DFT results

* KLaTi2O6 [Amm2]: vdW-DF-C09 average volume per atom 11.8 A^3/atom
* Ga3PAsSb [P3m1]: r²SCAN lowest optical-branch frequency at the BZ center (negative for an imaginary mode) 50.58 cm-1
* Ag1 Ba1 In2 Rh1 [I4mm]: SevenNet-0 (machine-learned potential) (remark: doubtful: it relaxed to a cell whose proportions differ from the given one's by over 8%) heat of formation -0.37 eV per atom
* HfTiO4 [P21/m]: PBEsol (remark: doubtful) hole eff. mass (directional harmonic avg.) 1.131 m_e
* Mo5 N6 Ta1 [C2/m]: r²SCAN density of states within about 0.4 eV of the Fermi energy 0.394 states/eV per atom
* B1 YN, -0.8% [110] uniaxial strain: PBEsol strain energy 0.967 meV per atom, axial stress under uniaxial loading (tensile positive) -2.490 GPa
* perovskite NaZnF3, (001) in-plane biaxial strain of +3%: HSE06@PBE computed Eg 6.25 eV
* Cd4 S1 Se1 Te2 [P3m1], (0001) in-plane biaxial strain of -1.5%: WC strain energy 4.183 meV per atom, mean in-plane normal stress in the tension-positive convention -1.129 GPa
* P1 Se3 Sr1 [P2_1/c], (001) in-plane biaxial strain of +1.5%: PET-MAD-S 1.6 (machine-learned potential) strain energy 1.574 meV per atom, mean in-plane normal stress in the tension-positive convention 0.592 GPa
* Hf1 N5 Ti4 [Immm]: r²SCAN average volume per atom 10.0 A^3/atom
* 1T''-NbTe2, (001) in-plane biaxial strain of +1.6%: optB88-vdW density of states within about 0.2 eV of the Fermi energy 0.488 states/eV per atom, strain energy 3.714 meV per atom, mean in-plane normal stress in the tension-positive convention 1.219 GPa
* β-Co: LDA density of states within about 0.2 eV of the Fermi energy 1.228 states/eV per atom, mean Fermi speed 3.520 10⁵ m/s, spin polarization near the Fermi level -63.40 %, maximum local spin moment 1.572 μ_B [measured: Co (cubic close-packed (fcc), nanocrystalline, Fm-3m): ordered moment 1.8 μB (film, 21.6 nm, for Co, 300 K, SQUID magnetometry)]
* Ag1 Ga1 O6 Ti2 [P4/mmm]: MACE-MPA-0 (machine-learned potential) (remark: without LO-TO splitting) highest phonon wavenumber at q = 0 (without LO–TO splitting) 778 cm-1
* As1 Mo1 [P6_3/mmc]: PBE D_calc 8.657 g/cc, mean nearest-neighbour distance 2.567 Å, unit-cell parameter a 3.347 Å, c-axis lattice parameter 6.758 Å, ⟨dNN⟩ (As site, 6-fold coordination) 2.567 Å
* Hf2 O8 Si1 Sn1 [I-4m2], (100) in-plane biaxial strain of +3%: PBE0@PBE computed Eg 5.49 eV
* ScInO3 [R-3c]: PBE stiffness matrix element C13 80.79 GPa, stiffness matrix element C33 171.6 GPa, stiffness matrix element C44 59.79 GPa, Poisson's ratio νH in the Hill approximation 0.322, polycrystalline P-wave velocity 6.325 km/s, transverse wave speed cT in a polycrystalline solid 3.243 km/s